We ran DFT (LDA) on Co2 Mo1 Ta1 in #65 and found that its density of states within about 0.2 eV of the Fermi level is 0.902 states/eV per atom and its mean Fermi velocity is 4.118 10⁵ m/s.
We ran DFT-HSE06 on B1 Hf1 Ru3 in #221 and found that its density of states within about 0.2 eV of the Fermi level is 0.262 states/eV per atom.
We ran HISS on C2 Nb1 Si2 Ti3 in #25 and found that its density of states within about 0.2 eV of the Fermi level is 0.320 states/eV per atom.
When Zr3Ti3SiAs2 in P-62m is calculated with DFT-HSE06, the density of states within about 0.2 eV of the Fermi level is 0.279 states/eV per atom.
When purple plague (AuAl2) in #225 (-1% biaxial strain in the (111) plane) is calculated with HSEsol+SOC, the density of states within about 0.2 eV of the Fermi level is 0.251 states/eV per atom, the mean Fermi velocity is 11.63 10⁵ m/s, the energy relative to the unstrained cell is 1.375 meV/atom and the mean in-plane stress, positive in tension is -1.585 GPa.
When Cr1 Mo3 in #71 (+2% biaxial strain in the (001) plane, other dimensions held) is calculated with r2SCAN+rVV10, the density of states within about 0.2 eV of the Fermi level is 0.630 states/eV per atom and the mean Fermi velocity is 6.160 10⁵ m/s.
We ran N12 on Si3 Te4 in #166 (remark: doubtful) and found that its density of states within about 0.2 eV of the Fermi level is 0.494 states/eV per atom.
We ran DFT-HSE06 on FeAl in Imma (+3% biaxial strain in the (001) plane) (remark: doubtful: it relaxed to a cell whose proportions differ from the given one's by over 8%) and found that its density of states within about 0.2 eV of the Fermi level is 0.307 states/eV per atom, its spin polarisation near the Fermi level is -47.21 %, its largest spin moment on one atom is 2.890 μB, its energy relative to the unstrained cell is 13.57 meV/atom and its mean in-plane stress, positive in tension is 5.208 GPa. Experiment gives unstrained FeAl (Pm-3m) an ordered moment of 0 μB (for Fe).
When Ge1 Nb2 Si1 Ti2 in #99 is calculated with WC, the density of states within about 0.2 eV of the Fermi level is 0.661 states/eV per atom.
We ran rev-vdW-DF2 on YNi2Al in P63/mmc (on the lattice of ScNi2Al) and found that its density of states within about 0.2 eV of the Fermi level is 0.556 states/eV per atom.
We ran rev-vdW-DF2 on MnWF6 in R-3 and found that its density of states within about 0.2 eV of the Fermi level is 0.840 states/eV per atom, its spin polarisation near the Fermi level is -100 % and its largest spin moment on one atom is 4.464 μB.
When CGe5Si2 in Pmm2 is calculated with DFT-PBEsol, the density of states within about 0.2 eV of the Fermi level is 0.075 states/eV per atom.